Computed values

formula & space group & experiment & functional & remark & E_form [eV atom⁻¹] \\
\hline
Ca2SnGeO6 & I4/m & - & PBEsol & - & -2.3 \\
SnLaCuAsP & Cm, No. 8 & - & PET-OMAD-S (machine-learned potential) & - & -0.5 \\
ScIn2Al2N5 & R3m & - & PET-OMat-S (machine-learned potential) & - & -0.8 \\
Ge4SnSTe2Se2 & C2/m & - & N12 & doubtful: it includes the strain energy of another functional's geometry & -0.1 \\
NaO2Cl & Cmcm, No. 63 & NaO2Cl (C2/c): formation enthalpy = -307.02 kJ/mol (298 K) & r2SCAN & - & -0.7 \\
Ti6Cr5Al & Immm, No. 71 & - & PBEsol & - & 0.0 \\
NaYIn2I6 & R3, No. 146 & - & HSE06 & - & -1.2 \\
Zn5Cu & P4/mmm, No. 123 & - & MACE-MPA-0 (machine-learned potential) & - & 0.0 \\
NbIrSi & Imma & - & PBEsol & - & -0.7 \\
ZrTaSnSe6 & Cm, No. 8 & - & r2SCAN+rVV10 & - & -0.9 \\
Ba3Sr3Zn2CdSn3 & Imm2, No. 44 & - & r2SCAN & - & -0.6 \\
Ca4Cu8GaGeAs6 & I-42m, No. 121 & - & PBEsol & - & -0.5 \\
C15 ZrFe2 & Fd-3m, No. 227 & formation enthalpy = -75 kJ/mol (give or take 0.021, at 298 K, from a review of thermodynamic studies) & BLYP & doubtful: it includes the strain energy of another functional's geometry & -0.3 \\
Pb2BeCd3Se6 & P3m1, No. 156 & - & PET-MAD-S 1.6 (machine-learned potential) & - & -0.6 \\
PbZn2S3 & P3m1, No. 156 & - & r2SCAN & - & -0.7 \\
Mn2Co3Ni5 & P4/mmm, No. 123 & - & MACE-MPA-0 (machine-learned potential) & - & 0.0 \\